Calculated properties

crystal; space group; case; expt.; theory; remark; result
RuNiAgAl2; I4mm; ε_biax = +1.5% in the (001) plane; -; r²SCAN; -; average volume per atom 13.8 Å^3/atom
Rh3Sn; Pm-3m; -; -; vdW-DF3-opt1; without LO-TO splitting; highest optical phonon frequency at Γ 217 cm⁻¹
Ga2AlB2As5; R3m; -; -; HSE06; -; average volume per atom 19.1 Å^3/atom
K2TiTeO6; Fm-3m; using the K2HfTeO6 cell parameters; -; GGA-PBEsol; -; optical anisotropy Δn (ne − no) 0.000
Hf2NbAu; P4/mmm; -; -; HSE06; -; computed band gap 0.00 eV
NaCu3SSe; P3m1; -; -; GGA-PBEsol; -; lowest zone-center optical phonon frequency (negative if imaginary) 47.99 cm⁻¹
ordered Mg0.5Zn0.5O; I41/amd; -1.6% strain applied along the [001] axis; Mg0.5Zn0.5O (alloy): band gap 4.5 eV (film); GGA-PBEsol; -; computed band gap 2.00 eV
MgHfN2; I41/amd; -; -; r²SCAN; -; average volume per atom 11.2 Å^3/atom
Hf2GeN; P63/mmc; ε_biax = -1.2% in the (0001) plane; -; HSE06; -; lowest zone-center optical phonon frequency (negative if imaginary) 63.68 cm⁻¹
SrCa2TeSe2; Cm; -; -; optB88-vdW; doubtful; me* 0.38 m_e
InAl3AsP3; Amm2; -; -; HSE06; -; computed minimum vertical band gap 1.818 eV
Y2NiZn; Fm-3m; -; -; r²SCAN; -; average volume per atom 20.8 Å^3/atom
AgInTe2; I-42m; -; AgInTe2 (I-42d): formation enthalpy -115.1 kJ/mol (powder, 298 K, solid-state EMF at 420-489 K); GGA-PBEsol; -; formation energy from the elements -0.14 eV atom⁻¹
SbTaO4; Pnc2; -; SbTaO4 (stibiotantalite, Pna21): refractive index 2.457 (at 589 nm, greatest principal value); r²SCAN; -; "mean electronic dielectric constant ε∞ 5.635; long-wavelength index of refraction (isotropic average) 2.374"
ScSbTi4O11; Cm; -; -; GGA-PBEsol; doubtful; me* 1.38 m_e
Mg2SnSiN4; I-42m; pressurized to 8 GPa; -; DD-RSH-CAM; -; computed band gap 3.70 eV
ordered CdS0.5Te0.5; P-4m2; +3.6% strain applied along the [100] axis; -; B3LYP; -; computed minimum vertical band gap 1.520 eV
YZr2Rh2Pt; I4/mmm; -; -; r²SCAN; doubtful: the cell and its end members may not have kept one structure; alloy formation enthalpy from the P4/mmm parent compounds YZr2Rh3 and YZr2Pt3 -6.081 meV atom⁻¹
RhCu2Ag2; C2/m; -; -; GGA-PBEsol; -; "density of states within about 0.4 eV of the Fermi energy 0.653 states/eV per atom; Hill-averaged shear modulus GH 39.71 GPa; polycrystalline Young's modulus (Hill) 110.0 GPa; highest zone-center phonon frequency of the computed cell 213.7 cm⁻¹; alloy formation enthalpy from the I4/m parent compounds RhCu4 and RhAg4 72.67 meV atom⁻¹; VRH Poisson's ratio 0.385"
SmNi2P2; Fmmm; -; -; WC; -; net magnetic moment μ 0.00 μB/atom
Sr2CaSnTe2Se2; P2/m; +1.2% shear strain between [001] and [010]; -; LDA; -; computed minimum vertical band gap 1.638 eV
SrSb3; C2/m; -; -; SevenNet-l3i5 (machine-learned potential); -; average volume per atom 34.3 Å^3/atom
TiMo2Al; F-43m; -; -; MACE-MPA-0 (machine-learned potential); -; formation energy from the elements -0.18 eV atom⁻¹
La3Zn2Si; Cmmm; -; -; GGA-PBEsol; without LO-TO splitting; highest optical phonon frequency at Γ 250 cm⁻¹
YInCO; P63mc; -; -; MACE-MPA-0+D3(BJ) (machine-learned potential); -; average volume per atom 16.1 Å^3/atom
cadmium metaborate; Cccm; -; -; r²SCAN; -; "lowest zone-center optical phonon frequency (negative if imaginary) 47.65 cm⁻¹; mean electronic dielectric constant ε∞ 3.255; long-wavelength index of refraction (isotropic average) 1.804"
Zr2PdAu3Al2; P3m1; -; -; EAM (force field); -; average volume per atom 19.8 Å^3/atom
MgPd2O3; C2/m; on the lattice of MgNi2O3; -; PBEsol+DMFT; -; "largest long-lived d-shell local moment in the paramagnetic state 0.478 Bohr magnetons; largest instantaneous d-shell magnetic moment 1.220 Bohr magnetons; quasiparticle mass renormalization 2.088"
YZnPO; R-3m; +6.75% shear, axes [1-100] and [11-20]; -; PET-MAD-S 1.6+D3(BJ) (machine-learned potential); without LO-TO splitting; highest optical phonon frequency at Γ 465 cm⁻¹
In3AlNP3; Cm; +5.4% shear strain between [001] and [010]; -; LDA; -; "strain-induced change in total energy 7.706 meV atom⁻¹; σ_shear 2.230 GPa"
ScInSe3; P21/m; -; -; HSE06; doubtful: it includes the strain energy of another functional's geometry; formation energy from the elements -1.29 eV atom⁻¹
CsKLiBi; R3m; -; -; GGA-PBEsol; -; compression modulus 8 GPa